GGA-PBE gives Sn₂Au₂CuAg [Cmcm] (-1.2% biaxial strain parallel to (001)) a volume per atom of 19.7 A^3/atom.

GGA-PBEsol predicts that Ga₂InYN₄ [Pmmm] (pressure: 5 GPa) has a volume per atom of 11.5 A^3/atom.

GGA-PBEsol predicts that ordered Ba₀.₅Sr₀.₅TiO₃ [I4mm] has a volume per atom of 12.2 A^3/atom.

GGA-PBEsol predicts that Cd3SSe2 [P-3m1] has a volume per atom of 21.5 A^3/atom.

GGA-PBEsol predicts that ZnBa₂TeO₆ [Fm-3m] has a volume per atom of 13.5 A^3/atom.

r²SCAN gives InSc₂YN₄ [P4mm] (-2.25% biaxial strain parallel to (001)) a volume per atom of 12.4 A^3/atom.

GGA-PBEsol predicts that Co2Pt5RuSi8 [Cm] has a volume per atom of 13.8 A^3/atom.

LDA gives ZrTe2 [P-3m1] (+2.25% biaxial strain in the (0001) plane) a volume per atom of 28.6 A^3/atom.

MACE-MPA-0 (machine-learned potential) predicts that ordered Mg₀.₂₅Cd₀.₅Zn₀.₂₅O [Cm] has a volume per atom of 14.6 A^3/atom.

Experimentally, unstrained La2O2Se (P-3m1) has a volume of 20.44 Å³/atom (diffraction). PET-OMAD-S (machine-learned potential) predicts that lanthanum oxyselenide (La₂O₂Se) [P-3m1] (+0.5% biaxial strain parallel to (10-10)) has a volume per atom of 20.5 A^3/atom.

r²SCAN gives FeHfSr₂O₆ [Fm-3m] (spin-polarized, FM) a volume per atom of 12.1 A^3/atom.

In the lab, SnSb (Fm-3m) shows a volume of 28.79 Å³/atom (diffraction). GGA-PBEsol gives tin antimonide (SnSb) [Pmna] a volume per atom of 27.6 A^3/atom.

PET-MAD-S 1.6 (machine-learned potential) gives ordered Cd₀.₂₅Zn₀.₇₅S₀.₅Te₀.₅ [Cmm2] (atomic ordering with Cmm2 symmetry) a volume per atom of 25.3 A^3/atom.

r2SCAN+D3(BJ) predicts that ordered HgS₀.₂Se₀.₄Te₀.₄ [R3m] has a volume per atom of 30.6 A^3/atom.

MACE-MPA-0 (machine-learned potential) gives FeNiSi2 [P21] (-4.5% biaxial strain in the (001) plane) a volume per atom of 10.2 A^3/atom.

LDA gives SnMg₄SeTe₄ [R3m] a volume per atom of 25.8 A^3/atom.

PET-OMat-S (machine-learned potential) gives HfZr2WF12 [R-3m] (remark: doubtful: it relaxed to a cell whose proportions differ from the given one's by over 8%) a volume per atom of 18.8 A^3/atom.

PET-MAD-S 1.6 (machine-learned potential) gives ordered Hf₀.₅Ti₀.₅SiO₄ [Pm] (-2% biaxial strain parallel to (001)) a volume per atom of 9.4 A^3/atom.

GGA-PBE gives GaAlNP [Pmm2] (-1% uniaxial strain along [100]) a volume per atom of 15.4 A^3/atom.

MACE-MPA-0 (machine-learned potential) predicts that In₂CdGeO₆ [P-6m2] (pressure: 15 GPa) has a volume per atom of 12.2 A^3/atom.

CHGNet 0.3.0 (machine-learned potential) gives spinel magnesium gallate (pressure: 10 GPa) a volume per atom of 10.2 A^3/atom.

PET-OMat-S (machine-learned potential) gives BaSrCoNiO5 [Pmmm] a volume per atom of 13.5 A^3/atom.

WC gives TiCo [Pm-3m] a volume per atom of 12.8 A^3/atom.

MACE-MPA-0 (machine-learned potential) gives Ni₂FeMn [Imm2] (+1% biaxial strain parallel to (001)) a volume per atom of 11.7 A^3/atom.

GFN1-xTB (tight binding) gives molybdenum sulfide selenide (MoSeS) [P-3m1] (under uniaxial strain of -1% in the [11-20] direction) (remark: doubtful: it relaxed to a cell whose proportions differ from the given one's by over 8%) a volume per atom of 18.9 A^3/atom.

MACE-MPA-0+D3(BJ) (machine-learned potential) predicts that ordered In₀.₅Ga₀.₅AlO₃ [R3] (+0.8% biaxial strain parallel to (0001)) has a volume per atom of 9.9 A^3/atom.

LDA predicts that ZrTi3O8 [Cm] (+2.4% biaxial strain in the (100) plane) has a volume per atom of 12.5 A^3/atom.

EAM (force field) gives ordered Zr₀.₄Ti₀.₆ [R-3m] a volume per atom of 19.7 A^3/atom.

GGA-PBEsol gives Cs4N3Cl3 [Cm] a volume per atom of 35.8 A^3/atom.

LDA predicts that ordered In₀.₄Ga₀.₆P₀.₄As₀.₆ [Imm2] (pressure: 2 GPa) has a volume per atom of 22.6 A^3/atom.

RPBE gives GeSb₂S₄ [I-4m2] (pressure: 1 GPa) a volume per atom of 23.7 A^3/atom.

rev-vdW-DF2 predicts that SnZnO₂ [P4mm] has a volume per atom of 17.3 A^3/atom.